Calculated properties

PET-OMat-S (machine-learned potential) run on cubic potassium hexabromorhenate (remark: not the ground state) finished: formation energy from the elements = -1.12 eV per atom [experiment: formation enthalpy = -1036 kJ/mol (solution thermochemistry)]
r²SCAN run on AlGa5N3As3 (#157) finished: formation energy from the elements = -0.26 eV per atom
r²SCAN+D3(BJ)-ATM run on La4Al3O10 (I4/mmm) finished: formation energy from the elements = -3.57 eV per atom
r²SCAN run on Cd3MgSTe3 (#160) finished: formation energy from the elements = -0.72 eV per atom
r²SCAN+rVV10 run on NiPt3S8 (#166) (remark: doubtful: it includes the strain energy of another functional's geometry) finished: formation energy from the elements = -0.46 eV per atom
SevenNet-l3i5 (machine-learned potential) run on In2Y6NO (#225) finished: formation energy from the elements = -1.30 eV per atom
PBEsol+D3(BJ) run on AgCu3Ba2O4 (#12) finished: formation energy from the elements = -1.36 eV per atom
MS0 run on Nb3Si5C8 (#156) (remark: doubtful: it includes the strain energy of another functional's geometry) finished: formation energy from the elements = 0.11 eV per atom